Calculated properties

DFT-r2SCAN gives Ca2Au2In (C2/c) a cell volume per atom of 24.5 A^3/atom.
DFT-r2SCAN predicts that Na4NiOF4 (P4/nmm) has a cell volume per atom of 11.2 A^3/atom.
r2SCAN+U gives zinc metavanadate (C222_1) a cell volume per atom of 24.1 A^3/atom. Experiment gives ZnV2O6 (C2) a volume of 11.07 Å³/atom (diffraction).
DFT-r2SCAN gives Hf8Pd11 (P4mm) a cell volume per atom of 18.1 A^3/atom.
r2SCAN+rVV10 predicts that Na3AsSe3 (P213) has a cell volume per atom of 24.4 A^3/atom.
r2SCAN+rVV10 predicts that K2Ba2OTe2 (I4/mmm) has a cell volume per atom of 33.4 A^3/atom.
DFT-r2SCAN predicts that Cs2Be2(SO4)3 (Imm2) has a cell volume per atom of 17.3 A^3/atom.
DFT-PBE predicts that beta-manganese dioxide (P4_2/mnm) has a cell volume per atom of 9.4 A^3/atom. When it is measured, the volume is 9.24 Å³/atom (diffraction).
DFT-r2SCAN predicts that KBaMn2Bi3 (I4/mmm) has a cell volume per atom of 32.4 A^3/atom.
DFT-r2SCAN gives K2Ba4W2O11 (P1) a cell volume per atom of 17.5 A^3/atom.
r2SCAN+rVV10 gives BaIrN (P63/mmc) a cell volume per atom of 25.8 A^3/atom.
r2SCAN+rVV10 predicts that AgIn5Se8 (P-42m) has a cell volume per atom of 28.2 A^3/atom. In experiments on it, the volume is 27.86 Å³/atom (diffraction).
vdW-DF-cx predicts that PbIF (P4/nmm) has a cell volume per atom of 25.9 A^3/atom. In experiments on PbIF (P4/nmm), the volume is 26.33 Å³/atom (293 K, diffraction).
DFT-r2SCAN predicts that Cu2Be3Se4 (P-4m2) has a cell volume per atom of 16.8 A^3/atom.
DFT-PBE gives Nd2FeOs3B4 (C2) a cell volume per atom of 14.7 A^3/atom.
DFT-HSE06 predicts that Ba3Bi2TeO9 (P-3m1) has a cell volume per atom of 16.6 A^3/atom. As measured, Ba3Bi2TeO9 (P-3c1) has a volume of 16.41 Å³/atom (diffraction).
r2SCAN+U predicts that CoSi2O5 (Cccm) has a cell volume per atom of 20.6 A^3/atom.
DFT-r2SCAN gives Cs2ZnSi (Cmcm) a cell volume per atom of 38.1 A^3/atom.
DFT-r2SCAN gives tetragonal Pt2MnGa a cell volume per atom of 14.6 A^3/atom.
DFT-r2SCAN predicts that AgBiHf2O6 (Pmc21) has a cell volume per atom of 13.1 A^3/atom.
DFT-r2SCAN gives La2MnTiO6 (P2_1/c) a cell volume per atom of 12.7 A^3/atom.
DFT-r2SCAN predicts that LaCo2SbN (Cmcm) has a cell volume per atom of 16.3 A^3/atom.
optB86b-vdW gives In2SiBr6 (Fm-3m) a cell volume per atom of 28.5 A^3/atom.
DFT-r2SCAN predicts that Y2ThO4F2 (P-3m1) has a cell volume per atom of 13.7 A^3/atom.
DFT-PBE gives Ni2MnGa (I4/mmm) a cell volume per atom of 12.2 A^3/atom.
rev-vdW-DF2 gives Tl2TeBr6 (I4/m) a cell volume per atom of 32.9 A^3/atom. When Tl2TeBr6 (P4/mnc) is measured, the volume is 33.10 Å³/atom (diffraction).
r2SCAN+U gives V3MoO6 (R3) a cell volume per atom of 10.6 A^3/atom.
r2SCAN+rVV10 predicts that Tl5V2Cl9 (F222) has a cell volume per atom of 27.1 A^3/atom.
r2SCAN+rVV10 predicts that CsKCl2 (I4_1/amd) has a cell volume per atom of 36.4 A^3/atom.
DFT-r2SCAN predicts that CoTi3S6 (R-3) has a cell volume per atom of 17.2 A^3/atom.
DFT-PBE predicts that Ca2Ir9B6 (R-3m) has a cell volume per atom of 14.1 A^3/atom.
DFT-PBE gives CeIr2Ge2 (P4/nmm) a cell volume per atom of 18.4 A^3/atom. In the lab, it shows a volume of 18.14 Å³/atom (diffraction).